Simulation summary

DFT (r2SCAN) predicts that Cs<sub>3</sub>RbAg<sub>2</sub>P<sub>2</sub> (#6) has a hole conductivity effective mass (directional harmonic mean) of 1.376 m_e. DFT (r2SCAN) predicts that NiRhAl<sub>2</sub> (#119) has a D<sub>calc</sub> of 6.983 g/cm^3, a mean NN distance of 2.496 Å, an a-axis length of 3.530 Å, a lattice parameter c of 8.228 Å and an average nearest-neighbor distance at the 12-coordinate Rh site of 2.639 Å. PBEsol+U predicts that chalcopyrite copper gallium ditelluride (remark: doubtful) has a mean clamped-ion dielectric constant of 11.97 and a n<sub>∞</sub> (orientational average) of 3.460. Experiment gives it an electronic permittivity of 8 (chalcopyrite, from refractive index squared) and a refractive index of 2.83 (at 2480 nm). hybrid DFT (HSE06) predicts that PbSiO<sub>4</sub> (#13) (same cell size and shape as SnSiO<sub>4</sub>) has a calculated direct band gap of 3.192 eV. vdW-DF-cx predicts that c-boron nitride (remark: doubtful: it includes the strain energy of another functional's geometry) has an E − E(P63/mmc) of -43.31 meV/atom. PET-MAD-S 1.6 (machine-learned potential) gives barium fluosilicate (BaSiF<sub>6</sub>) (#166) (remark: without LO-TO splitting) an ω<sub>max</sub>(Γ) of 704 cm-1. PET-MAD-S 1.6 (machine-learned potential) predicts that TaAu (#67) (remark: doubtful: it relaxed to a cell whose proportions differ from the given one's by over 8%) has a heat of formation of -0.12 eV/atom. hybrid DFT (HSE06) predicts that MgSc2O (R3m) has a mean density of states in a window of roughly ±0.2 eV centred on E<sub>F</sub> of 0.599 states/eV per atom and an average Fermi velocity of 3.486 10⁵ m/s. PET-OMAD-S (machine-learned potential) gives BaAgZn<sub>2</sub> (#160) a V/N of 24.6 Å^3/atom. PET-OMAD-S (machine-learned potential) predicts that Cs2PdSe2 (Immm) has a V/N of 31.1 Å^3/atom. WC gives AgMg<sub>2</sub>GaSe<sub>4</sub> (#121) an electron effective mass of 0.13 m_e. PET-OMat-S (machine-learned potential) predicts that Mg<sub>2</sub>Hg<sub>2</sub>ZnSe<sub>5</sub> (#160) (remark: without LO-TO splitting) has an ω<sub>max</sub>(Γ) of 294 cm-1. DFT (PBEsol) predicts that LaPtTe (#187) has a single-crystal elastic constant C13 of 58.52 GPa, a single-crystal elastic constant C33 of 108.5 GPa, a single-crystal elastic constant C44 of 47.81 GPa, a directionally averaged bare plasma frequency of 3.568 eV, an in-plane Drude plasma frequency of 2.995 eV and a Drude plasma energy ħω_p along the c axis of 4.502 eV. DFT (r2SCAN) predicts that ordered Mg<sub>0.25</sub>Cd<sub>0.75</sub>Te (#121) has an a-axis length of 6.534 Å, a lattice parameter c of 13.07 Å, a D<sub>calc</sub> of 5.191 g/cm^3 and a mean NN distance of 2.813 Å. DFT (PBEsol) gives MgNaAgSnS<sub>4</sub> (#82) (uniaxial [001] strain of +2.4%, laterally clamped) (remark: without LO-TO splitting) an ω<sub>max</sub>(Γ) of 334 cm-1. hybrid DFT (HSE06) predicts that Ba<sub>2</sub>CuIn (#225) has a bulk elastic modulus of 22 GPa. hybrid DFT (HSE06) gives V2Pt3Zn (P4/mmm) (+1.5% uniaxial strain along [001], other dimensions held) a calculated bandgap energy of 0.00 eV. r2SCAN+D3(BJ)-ATM gives m-hafnium(IV) oxide a heat of formation of -3.83 eV/atom. Experiment gives HfO2 (P21/c) a formation enthalpy of -1145 kJ/mol (298 K, Barin thermochemical tables). hybrid DFT (HSE06) predicts that Zn<sub>4</sub>In<sub>3</sub>HgAl<sub>4</sub> (#107) (remark: doubtful: it includes the strain energy of another functional's geometry) has a heat of formation of 0.06 eV/atom. HSE12s predicts that ordered Ta<sub>0.5</sub>Nb<sub>0.5</sub>P (#25) has a V/N of 15.6 Å^3/atom. DFT (PBEsol) gives Cu<sub>3</sub>In<sub>2</sub>Te<sub>2</sub> (#166) a heat of formation of 0.01 eV/atom. SevenNet-l3i5 (machine-learned potential) gives monoclinic barium bismuth oxide (#12) (under biaxial strain of -2% in the (001) plane) a lowest zone-centre optic mode frequency (negative when imaginary) of 62.56 cm-1. PET-OMAD-S (machine-learned potential) gives Mg<sub>4</sub>ZnCd<sub>3</sub>Ga<sub>4</sub> (#215) a lowest zone-centre optic mode frequency (negative when imaginary) of 46.81 cm-1. SCAN+rVV10 predicts that Pb<sub>3</sub>Bi<sub>2</sub>Te<sub>6</sub> (#166) has an electron effective mass of 0.16 m_e.